Calculated properties

- AgBaNaGeSe4 (space group No. 82): r2SCAN lowest q = 0 optical phonon frequency ν_opt (minus sign if imaginary) 31.85 cm-1
- potassium tantalum nitride KTaN2 (space group No. 122): PBEsol elastic stiffness coefficient c13 41.05 GPa, elastic stiffness coefficient c33 77.42 GPa, elastic stiffness coefficient c44 26.77 GPa, polycrystalline Poisson's ratio ν (Hill average) 0.287, polycrystalline longitudinal sound velocity 4.104 km/s, polycrystalline transverse sound velocity 2.243 km/s
- RuNO2F6 (space group No. 65), 3 GPa: HSE06+D3(BJ) computed band gap Eg 3.6 eV
- LaGe5 (space group Immm), +2.25% biaxial strain in the (100) plane: r2SCAN computed band gap Eg 0.0 eV [measured: unstrained LaGe5 (Immm): band gap 0 eV (a metal, no gap)]
- Mo-Cr compound MoCr7 (space group No. 139), (001) biaxial strain, ε = +2%: PBEsol volume per atom 12 Å^3/atom
- Ga2AlAsS3 (space group Cm): r²SCAN+rVV10 (remark: doubtful: it includes the strain energy of another functional's geometry) ΔHf -0.8 eV/atom
- Mo2InSn3 (space group Fmm2): r2SCAN (remark: without LO-TO splitting) highest phonon wavenumber at q = 0 (without LO–TO splitting) 220 cm-1
- AlBP2 (space group Pmn21), +0.8% uniaxial strain along [001]: r2SCAN volume per atom 16 Å^3/atom
- HfPd2Zn (space group P63/mmc): PBEsol DOS within ~0.2 eV of EF 0.508 states/eV per atom, GH 48.65 GPa, Young's modulus E in the Hill approximation 132.9 GPa, elastic stiffness coefficient c11 237.9 GPa, elastic stiffness coefficient c12 138.5 GPa, elastic stiffness coefficient c13 116.9 GPa
- Hf2W3Mn (space group R-3m), on the lattice of Hf2Cr3Mn: r2SCAN computed band gap Eg 0.0 eV
- ordered Sn0.375Si0.125Ge0.5 (space group No. 8), uniaxial [001] strain of +1.5%: r2SCAN distance from germanium to the furthest atom in its first coordination sphere 2.659 angstrom, average strain perpendicular to the loading direction -0.337 %
- Cs5K3S2Se2 (space group Cm), +2.4% uniaxial strain along [100]: rSCAN computed band gap Eg 2.2 eV
- ordered Rb0.25K0.5Na0.25Cl (space group No. 10): r2SCAN electron effective mass 0.44 m_0
- ordered LiGa0.5Al0.5Se2 (space group No. 121): PBEsol GH 16.88 GPa, Young's modulus E in the Hill approximation 44.64 GPa, elastic stiffness coefficient c11 59.83 GPa, elastic stiffness coefficient c12 44.34 GPa, elastic stiffness coefficient c13 28.96 GPa
- scandium nickel silicide Sc2Ni2Si (space group No. 71), (001) biaxial strain, ε = -2.25%: PBEsol DOS within ~0.2 eV of EF 0.835 states/eV per atom, E(ε) − E(0) 13.15 meV per atom, average of the two in-plane principal stresses (tension taken as positive) -6.407 GPa
- SnGe4Pb (space group No. 44), 3 GPa: PBEsol (remark: without LO-TO splitting) highest phonon wavenumber at q = 0 (without LO–TO splitting) 269 cm-1